First-principles data

According to hybrid DFT (HSE06), tellurium dioxide [C2] (+3% equibiaxial strain in (100), other strain components zero) has a calculated band gap E_g of 4.39 eV. When unstrained TeO2 (α, P41212) is measured, the optical gap is 3.75 eV.

According to SevenNet-0 (machine-learned potential), MgLaScCd [F-43m] (+1% uniaxial strain along [100]) has a min. optical phonon freq. at Γ (imag. as negative) of 76.99 cm^-1.

According to r2SCAN0, Al3As2P [Imm2] has a calculated minimum direct energy gap of 3.182 eV.

According to rigid-ion Morse (force field), Al2O5Sn [Cmcm] has a V/N of 10.8 A^3/atom.

According to DFT (PBEsol), GeO6Si2 [Cm] has a direction-averaged optical dielectric constant of 3.629 and a long-wavelength refractive index n_∞ averaged over polarisation directions of 1.905.

At the r2SCAN-L level, Al2Ga3N2Sb3 [R3m] shows a V/N of 21.6 A^3/atom.

At the HSEsol level, arsenopyrite-type AsFeTe shows a highest Γ-point phonon frequency of the simulation cell of 359.9 cm^-1.

According to r2SCAN0+SOC, NaICl6 [R-3] has a calculated minimum direct energy gap of 3.869 eV.

At the PET-OMat-S (machine-learned potential) level, Mg4SSe2Te [P-4m2] (+0.8% uniaxial strain along [110]) shows a strain energy of 0.188 meV per atom and a σ_uniaxial (tensile > 0) of 0.259 GPa.

At the hybrid DFT (HSE06) level, RuSn2 [I4/mcm] (under biaxial strain of -0.8% in the (100) plane) shows a V/N of 19.1 A^3/atom. In the lab, unstrained RuSn2 (I4/mcm) shows a volume of 19.37 Å³/atom (diffraction).

According to SevenNet-0 (machine-learned potential), Mg2Pt3As [R-3m] (remark: without LO-TO splitting) has an ω_max(Γ) of 247 cm^-1.

At the MACE-MPA-0 (machine-learned potential) level, Mo3NiTa2 [R-3m] shows a G_VRH of 71.09 GPa, a Young's modulus (Voigt–Reuss–Hill average) of 194.4 GPa, a single-crystal elastic constant C11 of 386.2 GPa, a single-crystal elastic constant C12 of 236.2 GPa, a single-crystal elastic constant C13 of 163.5 GPa and a single-crystal elastic constant C33 of 322.9 GPa.